Simulation summary

With DFT (PBE), we obtain for CdSnSTe (R3m) a theoretical band-gap energy of 0.00 eV.
Calculations on rock-salt BaTe (Fm-3m) (-3% uniaxial strain along [111]) with GW (G₀W₀@PBE) yield a theoretical band-gap energy of 2.42 eV.
Calculations on ZnMn (Pm-3m) (on the lattice of AgZn) with PW91 yield a theoretical band-gap energy of 0.00 eV.
With HSEsol, we obtain for SnHfS2Se2 (Pm) (+2.4% biaxial strain in the (100) plane) a theoretical band-gap energy of 0.00 eV.
With HSE06 hybrid DFT, we obtain for a 2D slab of PbTiPBr (on the lattice of ZrPbPBr) a theoretical band-gap energy of 0.00 eV.
Calculations on MgZnO2 (R-3m) (-1% biaxial strain in the (0001) plane) with GLLB-SC yield a theoretical band-gap energy of 4.67 eV. Experiment gives MgZnO2 (alloy, P63mc) a band gap of 4.5 eV (film).
Calculations on ordered MgS0.5Se0.5 (P-4m2) with PW91 yield a theoretical band-gap energy of 2.76 eV.
With DFT (PBE), we obtain for ordered Hf0.75Zr0.25O2 (P-42m) a theoretical band-gap energy of 4.42 eV.
With PBE+D3(BJ), we obtain for BiSbSe2Te (C2/m) a theoretical band-gap energy of 0.25 eV. When BiSbSe2Te (tetradymite solid solution, R-3m) is measured, the band gap is 0.3 eV (77 K, scanning tunneling spectroscopy).
With DFT-LDA, we obtain for SnInAg (F-43m) a theoretical band-gap energy of 0.00 eV.
Calculations on Ta2O5 (Pmmn) (-1.5% uniaxial strain along [001], other dimensions held) with DFT (PBEsol) yield a theoretical band-gap energy of 2.00 eV. Experimentally, unstrained Ta2O5 (phase not stated) has a band gap of 4.2 eV (300 K).
Calculations on ordered Sc0.5In0.25Ga0.25N (P3m1) (P3m1 order with 20% unlike pairs) with DFT (PBE) yield a theoretical band-gap energy of 1.39 eV.
With DFT (PBEsol), we obtain for ordered CoNiGe0.75Si1.25 (Pm) a theoretical band-gap energy of 0.00 eV.
Calculations on Al6P5As (Cm) (on the lattice of Ga6P5As) with r2SCAN meta-GGA yield a theoretical band-gap energy of 1.80 eV.
Calculations on ZnBeO2 (P3m1) with HSE06@PBE yield a theoretical band-gap energy of 3.98 eV.
With DFT (PBE), we obtain for HgZn2S2Se (P3m1) a theoretical band-gap energy of 0.00 eV.
With HSE06 hybrid DFT, we obtain for Al5In2Sb7 (I-4m2) a theoretical band-gap energy of 1.65 eV.
With HSE06 hybrid DFT, we obtain for CrMgPBr (Pmm2) a theoretical band-gap energy of 0.00 eV.
With DFT-LDA, we obtain for ordered PbZr0.5Ti0.5O3 (P4/mmm) a theoretical band-gap energy of 1.54 eV.
With DFT-LDA, we obtain for a 2D slab of BiAgPCl (+1% biaxial strain in its plane) a theoretical band-gap energy of 0.00 eV.
With PW91, we obtain for BiNbLi2O6 (R3) (+3.6% biaxial strain in the (0001) plane, other dimensions held) a theoretical band-gap energy of 1.25 eV.
Calculations on rock-salt RbCl (Fm-3m) (at 1.5 GPa) with DFT (PBE) yield a theoretical band-gap energy of 5.20 eV. Experiment gives RbCl (Fm-3m) at ambient pressure a band gap of 8.3 eV.
With HSE06@PBE, we obtain for a 2D slab of ordered MoS1.5Se0.5 (-2.4% biaxial strain in its plane) a theoretical band-gap energy of 2.21 eV.
With DFT (PBEsol), we obtain for Nb2Ti3W3N8 (P3m1) (+3% biaxial strain in the (0001) plane) a theoretical band-gap energy of 0.00 eV.
With DFT-LDA, we obtain for NbCrAs2Cl2 (P2/m) a theoretical band-gap energy of 0.00 eV.
Calculations on ZnHgS2 (R3m) with PBE0@PBE yield a theoretical band-gap energy of 2.01 eV.
Calculations on ZrOTe (P-4m2) with DFT (PBEsol) yield a theoretical band-gap energy of 0.00 eV.
Calculations on Ni3Pd3Mn2 (P4mm) with DFT (PBEsol) yield a theoretical band-gap energy of 0.00 eV.
Calculations on TaWS2Se2 (P3m1) (+0.5% biaxial strain in the (0001) plane) with r2SCAN+D3(BJ) yield a theoretical band-gap energy of 0.00 eV.
Calculations on InN (F-43m) with HSE03 yield a theoretical band-gap energy of 0.22 eV. In experiments on InN (F-43m), the band gap is 0.61 eV (zincblende, direct).
Calculations on a 2D slab of SnZrS2Se2 (-1.5% biaxial strain in its plane) with DFT (PBE) yield a theoretical band-gap energy of 0.00 eV.
Calculations on rock-salt CaTe (Fm-3m) with r2SCANh+D4+SOC yield a theoretical band-gap energy of 2.22 eV. Experiment gives CaTe (Fm-3m) an optical gap of 4.1 eV.